Simulation summary

formula  space group  experiment  method  bulk elastic modulus [GPa]
Sc2GaAl3N6  No. 156  -  DFT (LDA)  251
Hf6ZrTaN8  No. 42  -  MACE-MPA-0 (machine-learned potential)  272
W2Al  No. 136  -  DFT-PBE  235
Ba3Sc2S6  I4/mmm  -  DFT-PBE  48
BiSbSTe2  No. 160  -  DFT (LDA)  56
sodium cobalt orthosilicate  No. 12  -  PET-OMat-S (machine-learned potential)  121
SrBiO2I  No. 63  -  PET-OMat-S+D3(BJ) (machine-learned potential)  40
wurtzite magnesium selenide  -  MgSe (Fm-3m): bulk modulus = 62.8 GPa (powder, energy-dispersive X-ray diffraction under pressure)  DFT-PBE  45